Simulation summary

PBEsol predicts that LiBiZr2Se6 (Pmm2) has a volume per atom of 28.4 Å³ per atom.
CHGNet 0.3.0 (machine-learned potential) predicts that hexagonal Gd2O3 (P-3m1) has a volume per atom of 14.5 Å³ per atom. Measurements on Gd2O3 (Ia-3) find a volume of 15.80 Å³/atom (293 K, diffraction).
PET-OMat-S (machine-learned potential) predicts that KEuAu2Al2 (Cm, monoclinic) has a volume per atom of 24.3 Å³ per atom.
PBEsol predicts that Zr4Al3 (P6/mmm) (+2.4% biaxial strain in the (0001) plane) has a volume per atom of 20.0 Å³ per atom.
r²SCAN+D3(BJ) gives cubic cesium cadmium chloride (Pm-3m, cubic) (+3% biaxial strain in the (001) plane) a volume per atom of 29.8 Å³ per atom. As measured, unstrained CsCdCl3 (Pm-3m) has a volume of 28.12 Å³/atom (diffraction).
PBEsol predicts that lutetium oxyselenide (Lu2O2Se) (P-3m1, trigonal) has a volume per atom of 15.6 Å³ per atom.
revPBE+D3 predicts that BiSbSe2Te (R3m, rhombohedral) (-0.75% biaxial strain in the (0001) plane) has a volume per atom of 29.4 Å³ per atom.
r²SCAN gives K2TiMoO6 (Amm2, orthorhombic) a volume per atom of 12.8 Å³ per atom.
rigid-ion Morse (force field) gives Mg3ZnGe2O8 (R-3m, rhombohedral) a volume per atom of 10.3 Å³ per atom.
PBEsol gives HgMgSeTe (R3m) a volume per atom of 24.4 Å³ per atom.
r²SCAN gives L12 LaPb3 (Pm-3m) (+1% biaxial strain in the (001) plane) a volume per atom of 30.5 Å³ per atom. When unstrained LaPb3 (Pm-3m) is measured, the volume is 30.16 Å³/atom (diffraction).
PBEsol predicts that disilicon dinitride oxide (Si2N2O) (Imm2, orthorhombic) has a volume per atom of 12.1 Å³ per atom. In experiments on Si2N2O (Cmc21), the volume is 11.76 Å³/atom (diffraction).